DFT results

ordered MgSe₀.₂₅Te₀.₇₅ [Pm]; DFT-PBEsol; average volume per atom: 31 A^3/atom
ordered Ti₀.₅Zr₀.₅O₂ [P4̄m2]; DFT-PBE; average volume per atom: 11 A^3/atom
As2 Pb1 Si1 [R3m]; PBE+D3(BJ); average volume per atom: 28 A^3/atom
Ge7 Si4 Sn1 [P3m1], (0001) biaxial strain, ε = +2%; PET-MAD-S 1.6 (machine-learned potential); average volume per atom: 24 A^3/atom
Co10NiCu [P3m1]; DFT-PBE; average volume per atom: 11 A^3/atom
ordered Sb₂Se₁.₅Te₁.₅ [C2/m], 6 GPa; r2SCAN+D3(BJ)-ATM+SOC; average volume per atom: 27 A^3/atom
Pb2HfTiO6 [Fm-3m]; DFT (LDA); average volume per atom: 13 A^3/atom
Ir8 Nb3 Ti1 [P4̄m2]; DFT-PBE; average volume per atom: 16 A^3/atom
Ag1 Cr2 In1 O8 [I4̄]; DFT-PBE (remark: doubtful); average volume per atom: 12 A^3/atom
Ba2 O9 Sr1 Ti3 [Pmm2]; DFT-r2SCAN; average volume per atom: 13 A^3/atom
F2 Na5 P1 [P4/mmm], 9 GPa; PBE+D3(BJ); average volume per atom: 15 A^3/atom
La2 Mg1 Ni2 [P4/mbm]; DFT-PBE; average volume per atom: 23 A^3/atom
H2 K2 O1 S1 [Pm]; DFT-PBEsol; average volume per atom: 19 A^3/atom
24R-SiC [R3m], +1% biaxial strain in the (0001) plane; PET-OMat-S (machine-learned potential); average volume per atom: 11 A^3/atom; vs measured: unstrained SiC (24-layer polytype, R3m): volume = 10.37 Å³/atom (diffraction)
α-quartz BeF₂ [P3₁21], (0001) biaxial strain, ε = +1.5%; DFT-PBEsol; average volume per atom: 12 A^3/atom; vs measured: unstrained BeF2 (P3121): volume = 11.21 Å³/atom (100 K, diffraction)
Ge6 Hf1 Si5 [P3m1]; DFT-PBE; average volume per atom: 23 A^3/atom
Nb3 Re1 S4 Se4 [P3m1]; PBE+D3(BJ); average volume per atom: 19 A^3/atom
Br1 Cr1 S1 [Pmmn], uniaxial [001] strain of -0.8%; DFT (LDA); average volume per atom: 21 A^3/atom
rhombohedral FeF3 [R-3c]; SevenNet-l3i5 (machine-learned potential); average volume per atom: 14 A^3/atom; vs measured: volume = 12.98 Å³/atom (diffraction)
N1 Ta1 [P6₃/mmc]; LAK; average volume per atom: 11 A^3/atom; vs measured: volume = 9.89 Å³/atom (diffraction)
double perovskite Cs₂NaYCl₆; PET-MAD-S 1.6 (machine-learned potential); average volume per atom: 31 A^3/atom; vs measured: volume = 30.97 Å³/atom (diffraction)
Co1 Pd3 Pt4 Si8 [Pm], uniaxial [100] strain of +2.4%; DFT-PBEsol; average volume per atom: 14 A^3/atom
TiRuIr2O8 [Cmm2], +1.6% uniaxial strain along [010]; SevenNet-0 (machine-learned potential); average volume per atom: 11 A^3/atom
calcite-type NiCO₃, (0001) biaxial strain, ε = +0.5%; DFT-r2SCAN; average volume per atom: 9 A^3/atom; vs measured: unstrained NiCO3 (R-3c): volume = 8.98 Å³/atom (diffraction)